Simulation summary

With PBEsol, we obtain for RbMgRhCl₆ (P312) a cell volume per atom of 28 Å³/atom.
With PET-OMat-S+D3(BJ) (machine-learned potential), we obtain for MgTe (R-3m) (+2% uniaxial strain along [11-20]) a cell volume per atom of 32 Å³/atom. Measurements on unstrained MgTe (P63mc) find a volume of 32.42 Å³/atom (diffraction).
Calculations on Sn₃S₂Se₄ (P3m1) with HSE06+D3(BJ) yield a cell volume per atom of 24 Å³/atom.
Calculations on Ti2W3CN4 (P3m1) with PBEsol yield a cell volume per atom of 10 Å³/atom.